Simulation summary

CrFeSi (F-43m) was studied in DFT (PBEsol), where its longitudinal speed of sound in a polycrystal equals 7.671 km/s, its transverse speed of sound in a polycrystal equals 4.047 km/s and its elastic Debye temperature equals 582.6 K.
Within HSE06 hybrid DFT, Na3TeH (Pm-3m) is found to have a longitudinal speed of sound in a polycrystal of 4.065 km/s, a transverse speed of sound in a polycrystal of 2.492 km/s and an elastic Debye temperature of 296.2 K.
Within DFT (PBEsol), spinel Ga₂MgO₄ (#227) is found to have a longitudinal speed of sound in a polycrystal of 7.362 km/s, a transverse speed of sound in a polycrystal of 3.879 km/s and an elastic Debye temperature of 590.6 K.
rock-salt AlN was studied in SevenNet-0 (machine-learned potential), where its longitudinal speed of sound in a polycrystal equals 10.77 km/s, its transverse speed of sound in a polycrystal equals 6.085 km/s and its elastic Debye temperature equals 991.7 K. When AlN (P63mc) is measured, the transverse speed of sound is 6280 m/s (ceramic) and the Debye temperature is 966 K (single crystal, from elastic constants, average of measured single-crystal elastic constants). When AlN (wurtzite, P63mc) is measured, the longitudinal speed of sound is 10127 m/s.
Within DFT (PBEsol), GaBSi₄P₂ (#82) is found to have a longitudinal speed of sound in a polycrystal of 8.026 km/s, a transverse speed of sound in a polycrystal of 4.849 km/s and an elastic Debye temperature of 616.4 K.
Within SevenNet-0 (machine-learned potential), CoMoTaTi (#216) is found to have a longitudinal speed of sound in a polycrystal of 5.062 km/s, a transverse speed of sound in a polycrystal of 1.949 km/s and an elastic Debye temperature of 266.2 K.
In2Al3GaAs4Sb2 (P1) was studied in PET-OMAD-S (machine-learned potential), where its longitudinal speed of sound in a polycrystal equals 4.406 km/s, its transverse speed of sound in a polycrystal equals 2.430 km/s and its elastic Debye temperature equals 270.6 K.
AgCu₃O₄ (#69) was studied in HSE06 hybrid DFT, where its longitudinal speed of sound in a polycrystal equals 5.033 km/s, its transverse speed of sound in a polycrystal equals 1.668 km/s and its elastic Debye temperature equals 247.5 K.